Calculated properties

[GGA-PBEsol] Hf3Si3N8 in P-6 (remark: without LO-TO splitting): highest zone-center phonon = 959 cm⁻¹
[PET-OMat-S (machine-learned potential)] Pb2MgS2Se in P-3m1 (remark: without LO-TO splitting): highest zone-center phonon = 237 cm⁻¹
[PET-OMAD-S (machine-learned potential)] rocksalt ScP in Fm-3m (remark: without LO-TO splitting): highest zone-center phonon = 306 cm⁻¹
[PET-OMat-S (machine-learned potential)] Na2H2SbCl in Pm (remark: without LO-TO splitting): highest zone-center phonon = 1608 cm⁻¹
[PET-OMat-S+D3(BJ) (machine-learned potential)] InGaN2 in P3m1 (remark: without LO-TO splitting): highest zone-center phonon = 641 cm⁻¹
[GFN1-xTB (tight binding)] InGa3N3As in P3m1 (remark: without LO-TO splitting): highest zone-center phonon = 472 cm⁻¹
[MACE-MPA-0 (machine-learned potential)] TaW2Mo in P2/m (remark: without LO-TO splitting): highest zone-center phonon = 232 cm⁻¹
[GGA-PBEsol] BC2N in P222_1 (remark: without LO-TO splitting): highest zone-center phonon = 1241 cm⁻¹
[Stillinger-Weber (force field)] Cd3ZnSeTe3 in R3m (remark: without LO-TO splitting): highest zone-center phonon = 266 cm⁻¹
[PET-MAD-S 1.6 (machine-learned potential)] Mo2CSi in R-3m (remark: without LO-TO splitting): highest zone-center phonon = 605 cm⁻¹
[PET-OMat-S (machine-learned potential)] NbCoAl10 in R-3 (remark: without LO-TO splitting): highest zone-center phonon = 392 cm⁻¹
[GGA-PBEsol] rocksalt VC, +2% biaxial strain in the (001) plane, other dimensions held (remark: without LO-TO splitting): highest zone-center phonon = 570 cm⁻¹
[GGA-PBE] NbSe2, 2D sheet (remark: without LO-TO splitting): highest zone-center phonon = 286 cm⁻¹
[GGA-PBEsol] Pb2HfTiO6 in P4mm (remark: without LO-TO splitting): highest zone-center phonon = 771 cm⁻¹
[GGA-PBE] NaCl-type RbI (remark: without LO-TO splitting): highest zone-center phonon = 65 cm⁻¹; vs experiment: RbI (Fm-3m): highest zone-centre phonon = 76 cm⁻¹ (film, far-infrared transmission)
[GGA-PBEsol] wurtzite MgO in P63mc, +4.5% shear strain between [11-20] and [1-100] (remark: without LO-TO splitting): highest zone-center phonon = 532 cm⁻¹; vs experiment: unstrained MgO (rocksalt, Fm-3m): highest zone-centre phonon = 396.5 cm⁻¹ (single crystal, 295 K, infrared reflectance)